Computed values

In6GaAs6Sb (P1, #1), neutral As self-interstitial, 28-atom cell, from the pure elements by r2SCAN+D4 (remark: doubtful) → defect formation energy 2.59 eV
ZrSnPt2S8 (P-3m1, #164), neutral vacant S site (site 4 of 4), 36-atom cell by LDA → calculated HOMO-LUMO gap 0.185 eV
Mg2Co3Ga (P63/mmc, #194), (10-10) surface, 8.4 Å film by r2SCAN → magnetic moment 0.75 μ_B/atom
HfTiMo2N4 (C2/m, #12), (010) surface, 5.8 Å film by LDA (remark: doubtful: it includes the strain energy of another functional's geometry) → surface formation energy 2.52 J/m²
Ga3Al2BAs6 (C2, #5) by PBEsol → calculated widest gap in the density of states around E_F 0.977 eV, calculated HOMO-LUMO gap 0.977 eV
Cu6ZnGa (P-6m2), Pd substituting for Cu (site 1 of 2), 1 in 18 by v2-sregTM → density of states N(E) averaged over approximately E_F ± 0.4 eV 0.287 states/eV per atom
RbUCuS3 (Cmcm, #63) by PBEsol → lattice parameter a 3.893 Å, cell parameter along the b axis 14.49 Å, c-axis length 10.11 Å; vs experimental value: a = 3.989 Å (single crystal, 153 K, single-crystal X-ray diffraction, on the paper's own axes)
Cu2Cr3SbS8 (R-3m, #166), neutral S self-interstitial, 28-atom cell, from the pure elements by r2SCAN → defect formation energy 2.54 eV
Ti2Nb3N5 (C2/m, #12) by PBEsol → bulk modulus 321 GPa
SrMn2F6 (C2/m) by HSE06 (remark: not the ground state) → ΔH_f -3.28 eV per atom
Sc4AlN5 (I4/m, #87), neutral vacant N site (next to 2 Al and 4 Sc), 30-atom cell by SCAN (remark: doubtful) → cell spin magnetic moment 0.329 Bohr magnetons, largest on-site spin moment 0.022 Bohr magnetons
Pt2Al3 (P-3m1, #164), Ir incorporated on the Al sublattice (11-fold site), 1 in 27 by LDA (remark: doubtful: it includes the strain energy of another functional's geometry) → substitution energy 2.74 eV
Cu3Si (P63/mmc), (0001) surface, 8.1 Å film by LDA (remark: doubtful: it includes the strain energy of another functional's geometry) → surface formation energy 1.46 J/m²
BaNi3P2 (C2/m), (100) surface, 6.6 Å film by PBEsol+DMFT → maximum long-time d-shell magnetic moment in the paramagnetic phase 0.073 Bohr magnetons, largest equal-time local magnetic moment of any d shell 0.993 Bohr magnetons, mass enhancement m*/m 1.234
RhCoNiAl3 (P4mm), (110) surface, 6.2 Å film by PBEsol → average nearest-neighbor distance ⟨d_NN⟩ 2.445 Å, extent of the slab's atomic coordinates along the surface normal 4.318 Å, minimum interatomic distance 2.349 Å
ScAg2O4 (I41/a, #88) by TM → density of states N(E) averaged over approximately E_F ± 0.4 eV 0.508 states/eV per atom